Calculated properties

Task: estimate the DFT (r2SCAN) result for AlCuCoTi (P4mm) (uniaxial strain ∥ [100]: +1%).
Answer: volume per atom 12.8 Å3/atom

Q: What does DFT (PBE) give for WMoS3Se (Cm)?
A: The calculated energy band gap is 0.86 eV.

Task: estimate the MACE-MPA-0 (machine-learned potential) result for ScSi2NbO8 (I-4m2) ((001) plane strained biaxially by +1.2%).
Answer: volume per atom 11.0 Å3/atom

Q: What does DFT (r2SCAN) give for Na2O (Pn-3m)?
A: The minimum optical phonon frequency ω_min at the Γ point (imaginary modes negative) is -43.66 cm-1.

Task: estimate the PET-OMat-S (machine-learned potential) result for AlNi6Pd (P4/mmm) ((001) plane strained biaxially by +0.8%).
Answer: elastic strain energy 0.886 meV atom⁻¹ and mean biaxial stress (tension positive) 1.491 GPa

Q: What does DFT (LDA) give for GeSiN2O (Cc) ((001) plane strained biaxially by -3%)?
A: The calculated direct gap Eg,dir is 4.186 eV.

Q: What does DFT (r2SCAN) give for SbO2 (I41/amd) (remark: doubtful)?
A: The relative total energy (C2/c phase taken as zero) is 310.6 meV atom⁻¹.

Q: What does DFT (LDA) give for MnPS3 (C2/m) (+1.8% shear deformation between [010] and [100])?
A: The largest on-site spin moment is 3.992 μ_B.
In experiments on unstrained MnPS3 (monoclinic layered, antiferromagnetic, C2/m), the ordered moment is 4.43 μB (for Mn, neutron powder diffraction).

Q: What does DFT (LDA) give for AlInZn3O6 (R3m) ((0001) plane strained biaxially by -1%)?
A: The elastic strain energy is 2.021 meV atom⁻¹ and the mean biaxial stress (tension positive) is -2.894 GPa.

Task: estimate the DFT (r2SCAN) result for Al3Rh (P-6m2).
Answer: electronic density of states near the Fermi level (within about 0.2 eV) 0.459 states/eV per atom and Fermi-surface average of vF 5.434 10⁵ m/s

Q: What does PBE+D3(BJ) give for MoSSe (P-6m2) (-2.4% biaxial strain in (0001), no Poisson relaxation)?
A: The minimum optical phonon frequency ω_min at the Γ point (imaginary modes negative) is 38.76 cm-1.

Q: What does DFT (PBE) give for dhcp Al (P63/mmc) (+1% biaxial strain in the (0001) plane)?
A: The electronic density of states near the Fermi level (within about 0.2 eV) is 0.419 states/eV per atom, the Fermi-surface average of vF is 12.92 10⁵ m/s, the elastic strain energy is 1.755 meV atom⁻¹ and the mean biaxial stress (tension positive) is 1.702 GPa.

Q: What does PBE+D3(BJ) give for WMoS4 (P-3m1) (-0.5% biaxial strain in the (0001) plane)?
A: The elastic strain energy is 0.803 meV atom⁻¹ and the mean biaxial stress (tension positive) is -1.490 GPa.

Task: estimate the WC result for a free-standing 2D crystal of TiMoSe3Te (in the unit cell of ZrTiSe3Te).
Answer: electronic density of states near the Fermi level (within about 0.2 eV) 0.700 states/eV per atom

Q: What does DFT (PBE) give for TiBaO3 (Amm2) (remark: doubtful: it includes the strain energy of another functional's geometry)?
A: The enthalpy of formation is -3.10 eV/atom.
When TiBaO3 (P4mm) is measured, the formation enthalpy is -1660 kJ/mol (298 K, Barin's thermochemical tables).

Task: estimate the DFT (PBEsol) result for fluorite PrO2 (Fm-3m) (at 12 GPa).
Answer: net spin moment 0.33 μB per atom

Q: What does DFT (PBEsol) give for Ti2ZrHfO8 (P422) (under uniaxial strain of -4.5% in the [110] direction, other dimensions fixed)?
A: The calculated energy band gap is 2.97 eV.

Q: What does DFT (LDA) give for Sn2WZrS4 (P-6m2) ((0001) plane strained biaxially by +1.5%)?
A: The electronic density of states near the Fermi level (within about 0.2 eV) is 0.334 states/eV per atom.

Q: What does SevenNet-l3i5 (machine-learned potential) give for SnRuSr2O6 (C2/m) (remark: without LO-TO splitting)?
A: The highest-frequency Γ mode without LO–TO splitting is 692 cm-1.

Q: What does EAM (force field) give for PtCo4Fe5 (P4/mmm) (remark: doubtful: it relaxed to a cell whose proportions differ from the given one's by over 8%)?
A: The bulk elastic modulus is 204 GPa.

Task: estimate the DFT (PBE) result for Ti2ZrHf2N5 (Cm) (+2.4% biaxial strain in (010), no Poisson relaxation) (remark: doubtful).
Answer: elastic strain energy 22.77 meV atom⁻¹

Task: estimate the PW91 result for Fe4ScY (F-43m).
Answer: electronic density of states near the Fermi level (within about 0.2 eV) 0.852 states/eV per atom, degree of spin polarisation around EF 9.08 % and largest on-site spin moment 1.736 μ_B

Task: estimate the SevenNet-l3i5 (machine-learned potential) result for SnSi3 (P-4m2).
Answer: stiffness matrix element C44 37.17 GPa, isotropic Poisson ratio (VRH) 0.272, empirical-model Hv 5.012 GPa, longitudinal sound velocity vl (polycrystalline) 5.489 km s⁻¹, transverse wave speed cT in a polycrystalline solid 3.072 km s⁻¹ and Debye characteristic temperature from elastic data 353.1 K

Task: estimate the DFT (PBEsol) result for AlNbN2 (P-6).
Answer: enthalpy of formation -0.99 eV/atom